DFT results

When NaLuS2 (sodium lutetium sulfide) (No. 166) (biaxially strained by -1.5% in the (0001) plane) is calculated with DFT-r2SCAN, the cell parameter a is 3.827 Å, the c lattice constant is 20.01 Å, the density is 5.144 g/cc, the mean NN distance is 2.722 Å, the shortest S–neighbor distance in the first coordination shell is 2.673 Å and the longest S–X distance (X = first-shell neighbor) is 2.870 Å. In the lab, unstrained NaLuS2 (R-3m) shows a = 3.891 Å (X-ray diffraction).

We ran mBEEF on Ga3AlN3As (No. 6) (biaxially strained by +1.2% in the (001) plane) and found that its density of states within about 0.2 eV of the Fermi energy is 0.035 states/eV per atom.

When Nb2TiSiC4 (No. 156) (ε_[11-20] = +0.8%, uniaxial) is calculated with DFT-PBEsol, the density of states within about 0.2 eV of the Fermi energy is 0.395 states/eV per atom, the strain energy per atom is 0.289 meV per atom and the uniaxial stress σ (positive in tension) is 1.001 GPa.

When beta-cristobalite silicon(IV) oxide (No. 122) (strained +1.5% in shear between [110] and [001]) is calculated with DFT-HSE06, the min. optical phonon freq. at Γ (imag. as negative) is 119.2 cm⁻¹.